{"compound": "SrSb3", "space_group": "C2/m", "method": "DFT-PBEsol", "volume [Å³/atom]": 32}
{"compound": "Ba3Lu4O9", "space_group": "R3", "method": "PBEsol+D3(BJ)", "volume [Å³/atom]": 16, "measured": "volume 16.24 Å³/atom (diffraction)"}
{"compound": "TaNi2Al", "space_group": "Fm-3m", "system": "+1% biaxial strain in the (001) plane", "method": "hybrid DFT (HSE06)", "volume [Å³/atom]": 13}
{"compound": "Mo2C", "space_group": "Pnnm", "method": "DFT (r2SCAN)", "volume [Å³/atom]": 12}
{"compound": "thortveitite-type Sc2Ge2O7", "space_group": "C2/m", "system": "+1.5% biaxial strain in the (100) plane", "method": "optB88-vdW", "volume [Å³/atom]": 13}
{"compound": "L12 FePd3", "space_group": "Pm-3m", "method": "MEAM (force field)", "volume [Å³/atom]": 14}
{"compound": "CdHg4Se2Te3", "space_group": "R3m", "method": "DFT (r2SCAN)", "volume [Å³/atom]": 33}
{"compound": "RuAl3", "space_group": "Pm-3n", "method": "PET-OMAD-S (machine-learned potential)", "volume [Å³/atom]": 14}
{"compound": "CuAu-type CuInS2", "system": "-1.5% (110) biaxial strain", "method": "DFT (LDA)", "volume [Å³/atom]": 20, "measured": "unstrained CuInS2 (I-42d): volume 21.20 Å³/atom (diffraction)"}
{"compound": "VMn2", "space_group": "C2/m", "method": "r²SCAN+rVV10", "remark": "doubtful", "volume [Å³/atom]": 14}
{"compound": "HfRhCuSn", "space_group": "F-43m", "method": "HISS", "volume [Å³/atom]": 16}
{"compound": "w-BN", "space_group": "P63mc", "system": "-2.4% uniaxial strain along [11-20]", "method": "DFT (r2SCAN)", "volume [Å³/atom]": 6, "measured": "unstrained BN (F-43m): volume 5.91 Å³/atom (diffraction)"}
{"compound": "tetragonal scheelite LuNbO4", "system": "+1% (001) biaxial strain", "method": "DFT (r2SCAN)", "volume [Å³/atom]": 12}
{"compound": "AlB4N5", "space_group": "R3m", "method": "GFN1-xTB (tight binding)", "volume [Å³/atom]": 7}
{"compound": "AgPbAlTe3", "space_group": "Cm", "method": "PET-OMat-S+D3(BJ) (machine-learned potential)", "volume [Å³/atom]": 34}
{"compound": "Cs3GaF6", "space_group": "P-1", "method": "DFT (r2SCAN)", "volume [Å³/atom]": 21, "measured": "Cs3GaF6 (Fm-3m): volume 21.08 Å³/atom (diffraction)"}
{"compound": "RbScZnBr6", "space_group": "P312", "method": "SevenNet-l3i5+D3(BJ) (machine-learned potential)", "volume [Å³/atom]": 33}
{"compound": "In6AlAsSb6", "space_group": "Imm2", "method": "DFT-PBEsol", "volume [Å³/atom]": 33}
{"compound": "beta-MoNi4", "system": "-3% (001) biaxial strain", "method": "DFT (r2SCAN)", "volume [Å³/atom]": 11, "measured": "unstrained MoNi4 (I4/m): volume 11.66 Å³/atom (diffraction)"}
{"compound": "Ta2WMo", "space_group": "P4mm", "method": "HSEsol", "volume [Å³/atom]": 16}
{"compound": "CaSe2", "space_group": "C2/c", "method": "hybrid DFT (HSE06)", "volume [Å³/atom]": 26}
{"compound": "Hf3Ta3Sn2", "space_group": "R32", "method": "DFT (r2SCAN)", "volume [Å³/atom]": 20}
{"compound": "MgHfN2", "space_group": "I4_1/amd", "method": "SCAN+rVV10", "volume [Å³/atom]": 11}
{"compound": "RuRhPt2Al4", "space_group": "P4mm", "method": "hybrid DFT (HSE06)", "volume [Å³/atom]": 14}